Simulation summary

formula	space group	system	method	remark	calculated band gap [eV]	expt.
AlSrGe	P-6m2, hexagonal	-	r2SCAN+rVV10	-	0.00	band gap 0 eV (a metal, no gap)
Pd4BaCs7I24	Fmm2, orthorhombic	-	HSEsol	-	0.00	-
tetragonal barium peroxide	I4/mmm, tetragonal	start: r²SCAN	GW (G0W0 from r2SCAN)	-	4.74	-
LiGe3SbTe5	R3m	-	r2SCAN+rVV10	-	0.79	-
gadolinium(III) telluride	P-4m2, tetragonal	-	HSE	-	0.41	-
InZn3AgS5	P1, triclinic	-	an optimally tuned hybrid with spin-orbit coupling	-	2.92	-
Rb2SeCl4	I4/mmm, tetragonal	-	r²SCAN	-	2.51	-
NbHoRa2O6	Fm-3m, cubic	-	DD-r2SCANH	4f levels left out	5.33	-
ZrNa2Te3	C2/m, monoclinic	-	DD-r2SCANH with spin-orbit coupling	-	1.28	-
Y3SbO7	Cmcm, orthorhombic	start: r²SCAN	GW (G0W0 from r2SCAN)	-	5.51	-
SrAl2S4	Fddd	-	DD-RSH-CAM with spin-orbit coupling	-	5.73	-
W2CuSmO8	P-1, triclinic	-	r²SCAN	4f levels left out	1.43	-
Sn4SrO9	P321, trigonal	-	HSE	-	3.52	-
Mn2CaF6	P42/mnm, tetragonal	-	HSE	-	5.23	-
Ta6CN2	P-31m, trigonal	-	HSE	-	0.00	-
InMg2AgSe4	Cm, monoclinic	-	an optimally tuned hybrid with spin-orbit coupling	-	1.66	-